First-principles data

* AlB5N5P (P3m1): r²SCAN density of states within about 0.4 eV of the Fermi level 0.263 states/eV per atom
* vanadium pentoxide, two-dimensional structure, +1.5% uniaxial strain along a shortest lattice vector: PET-OMAD-S (machine-learned potential) energy relative to the unstrained cell 1.308 meV/atom, uniaxial stress, positive in tension 1.019 N/m
* Na6Cl5Br (Cmmm, No. 65): PBE theoretical band gap 4.80 eV
* Ga2AlN3 (P-3m1, No. 164): MACE-MPA-0 (machine-learned potential) bulk modulus 216 GPa
* B2 MnNi (Pm-3m, No. 221): MACE-MPA-0 (machine-learned potential) volume 12.6 Å³/atom; vs lab value: volume 13.23 Å³/atom (diffraction)
* ordered Si1.5Ge0.5C (Cmc21, No. 36), at 4 GPa: PBE (remark: doubtful) density of states within about 0.4 eV of the Fermi level 0.207 states/eV per atom
* InRh4Fe3 (Pmmm, No. 47): PBE theoretical band gap 0.00 eV
* Na3Bi2 (C2/c): r²SCAN (remark: doubtful) density of states within about 0.2 eV of the Fermi level 0.283 states/eV per atom